First-principles data

Zn2BeTe3 in Cmc21 / r2SCAN+rVV10 / volume: 26.1 Å³/atom
ZrSiO4 in I41/amd / PBE0 / volume: 10.9 Å³/atom; vs expt.: volume = 10.99 Å³/atom (diffraction)
In31MoSe40S8 in P1 / r2SCAN+rVV10 / volume: 25.0 Å³/atom
NiN2O6 in P-1 / r2SCAN+U+rVV10 / volume: 10.7 Å³/atom; vs expt.: NiN2O6 (Pa-3): volume = 10.85 Å³/atom (diffraction)
VCu3O4 in C2/c / r2SCAN+U / volume: 11.5 Å³/atom
In2Mg10O13 in P-1 / r²SCAN / volume: 10.2 Å³/atom
Ba2SF2 in P-3m1 / r2SCAN+rVV10 / volume: 24.6 Å³/atom
Ca2Sr3As2Te2 in R-3m / r2SCAN+rVV10 / volume: 33.3 Å³/atom
TaZr6GdO16 in P1 / r²SCAN / volume: 11.8 Å³/atom
TlGeTa2Te2 in P63/mmc / r2SCAN+rVV10 / volume: 24.8 Å³/atom
Pt5Pd in P4/mmm / r²SCAN / volume: 15.2 Å³/atom
PaBO4 in I41/a / r²SCAN / volume: 10.0 Å³/atom
Ga14ZnGeN16 in P-42m / r2SCANh / volume: 11.3 Å³/atom
Cd11GdAsO8S3 in P1 / r²SCAN / volume: 19.0 Å³/atom
Mo12Lu7GdO48 in P1 / r²SCAN / volume: 16.2 Å³/atom
MoTa3S8 in P63/mmc / r2SCAN+rVV10 / volume: 19.0 Å³/atom
CrAs in P63/mmc / r2SCAN+rVV10 / volume: 16.5 Å³/atom; vs expt.: CrAs (Pnma): volume = 15.57 Å³/atom (diffraction)
HgNa2Te in Fm-3m / r2SCAN+rVV10 / volume: 26.7 Å³/atom
In4MgON4 in Pmn21 / r2SCAN+rVV10 / volume: 14.8 Å³/atom
NaSr2O5P in I4/mcm / r²SCAN / volume: 14.1 Å³/atom
Ge2Ta2O9 in C2/c / r²SCAN / volume: 10.6 Å³/atom
BiYO3 in P4/nmm / r²SCAN / volume: 16.0 Å³/atom
VTa2LaO9 in P21 / r²SCAN / volume: 12.7 Å³/atom
SnPb2Sr3Te6 in C2/m / r²SCAN / volume: 36.2 Å³/atom